crystal & symmetry & case & method & theoretical electronic band gap [eV] & experiment \\
\hline
tetragonal Ga$_3$Al$_2$N$_5$ & I$\bar{4}$m2 & at 2 GPa & HSE & 3.9 & Al0.4Ga0.6N (alloy, wurtzite, P63mc): band gap = 4.22 eV (film, 295 K, optical transmission) \\